DFT results

crystal, symmetry, system, theory, remark, result, measured
GaAlNP, P-4m2, "Sn substituting for Al, 1 in 8", HSE06, -, substitution energy E_sub 2.52 eV, -
HfRu2Ge, Fm-3m, "(110)-oriented surface, 4.4 Å film", BLYP, -, density of states within about 0.2 eV of the Fermi energy 0.702 states/eV per atom, -
ilmenite ZnSnO3, -, "Ti(Sn) center, 1 in 8", r2SCAN+rVV10, -, calculated widest gap in the density of states around EF 2.480 eV; calculated HOMO-LUMO gap 2.480 eV, "undoped ZnSnO3 (R-3): optical gap = 3.7 eV (at an unstated temperature, by optical absorption)"
RuRh2Ga3, P4/mmm, -, r²SCAN, -, volume 13.5 Å3/atom, -
Hf3Zr4TiN8, Cm, "neutral N vacancy (site 8 of 8), 48-atom cell, from the pure elements", HSE06, doubtful: it includes the strain energy of another functional's geometry, E_form 3.26 eV, -
Rh2AuIn, P4/mmm, "neutral V(Au) center, 32-atom cell", r²SCAN, -, density of states within about 0.4 eV of the Fermi energy 0.869 states/eV per atom, -
Sr3GeO5, I4/mcm, "In(Ge) center, 1 in 4", vdW-DF-C09, -, cell spin magnetic moment 1 Bohr magnetons; largest atomic spin magnetic moment 0.224 Bohr magnetons, -
Sc6RuP2, P-62m, "(10-10) surface, 12.4 Å film", r2SCAN+rVV10+SOC, -, electron work function 3.00 eV, -